Calculated properties

We ran r2SCAN on Zr2Al3 intermetallic (No. 43) and found that its formation enthalpy is -0.57 eV atom⁻¹. Experiment gives it a formation enthalpy of -298 kJ/mol (orthorhombic Al3Zr2 type (oF40), 298 K, solution calorimetry in liquid Al).
We ran r2SCAN on Dy3WO6(BO3) (No. 173) and found that its formation enthalpy is -3.36 eV atom⁻¹.
When PbFCl-type BaIF is calculated with r2SCAN+rVV10, the formation enthalpy is -3.24 eV atom⁻¹.
When RbSc4Se5 (P-6m2) is calculated with r2SCAN+rVV10, the formation enthalpy is -1.85 eV atom⁻¹.
We ran r2SCAN on the lithium copper sulfide LiCu2S2 (No. 122) and found that its formation enthalpy is -0.62 eV atom⁻¹.
We ran r2SCAN+rVV10 on RbGeBr3 (No. 167) and found that its formation enthalpy is -1.17 eV atom⁻¹.
We ran r2SCAN on TaOCl2 (No. 12) and found that its formation enthalpy is -2.11 eV atom⁻¹. Measurements on TaOCl2 (phase not stated) find a formation enthalpy of -188 kcal/mol (298 K).
When the thallium thorium chloride Tl2ThCl6 (No. 148) is calculated with r2SCAN+rVV10, the formation enthalpy is -1.96 eV atom⁻¹.